Q: What does DFT (PBEsol) give for wurtzite InSb?
A: The density is 5.673 g cm⁻³, the average nearest-neighbor distance is 2.820 Å, the cell parameter a is 4.598 Å, the lattice parameter c is 7.564 Å and the average nearest-neighbor distance at the 4-coordinate Sb site is 2.823 Å.
As measured, InSb (F-43m) has a density of 5.775 g/cm³ (298 K). As measured, InSb (P63mc) has a = 4.571, c = 7.522 Å (nanostructure, X-ray diffraction).

Task: estimate the PBE+D3(BJ) result for SbB₃N₄ (Pmm2).
Answer: density 3.329 g cm⁻³, average nearest-neighbor distance 1.482 Å, cell parameter a 2.637 Å, length of lattice vector b 6.454 Å, lattice parameter c 6.161 Å and average nearest-neighbor distance at the 3-coordinate Sb site 2.242 Å

Q: What does DFT (PBE) give for L12 Ir₃Sc (Pm3̄m)?
A: The density is 16.87 g cm⁻³, the average nearest-neighbor distance is 2.786 Å, the cell parameter a is 3.940 Å and the average nearest-neighbor distance at the 12-coordinate Ir site is 2.786 Å.

Task: estimate the rev-vdW-DF2 result for SnMgO₂ (Pm).
Answer: density 4.708 g cm⁻³, average nearest-neighbor distance 2.020 Å, cell parameter a 3.542 Å, length of lattice vector b 3.410 Å, lattice parameter c 5.268 Å and lattice angle β of the conventional cell 104.0 deg

Q: What does DFT (PBE) give for SnGaCaH (P3m1)?
A: The density is 4.598 g cm⁻³, the average nearest-neighbor distance is 2.168 Å, the cell parameter a is 4.390 Å, the lattice parameter c is 4.965 Å and the average nearest-neighbor distance at the 3-coordinate Ca site is 2.541 Å.
When SnGaCaH (P3m1) is measured, a = 4.385, c = 4.968 Å (diffraction).

Task: estimate the DFT (PBEsol) result for VHf₂N₃ (I4/mmm).
Answer: density 11.70 g cm⁻³, average nearest-neighbor distance 2.144 Å, cell parameter a 3.106 Å, lattice parameter c 13.24 Å and average nearest-neighbor distance at the 6-coordinate V site 2.199 Å

Q: What does DFT (PBEsol) give for ordered BaZr₀.₅Ti₀.₅O₃ (Fm3̄m)?
A: The density is 6.264 g cm⁻³, the average nearest-neighbor distance is 2.170 Å, the cell parameter a is 8.146 Å and the average nearest-neighbor distance at the 8-coordinate Ba site is 2.881 Å.

Task: estimate the PBE+D3(BJ) result for MoTaS₄ (P6̄m2).
Answer: density 6.218 g cm⁻³, average nearest-neighbor distance 2.433 Å, cell parameter a 3.227 Å, lattice parameter c 12.00 Å and average nearest-neighbor distance at the 6-coordinate Mo site 2.415 Å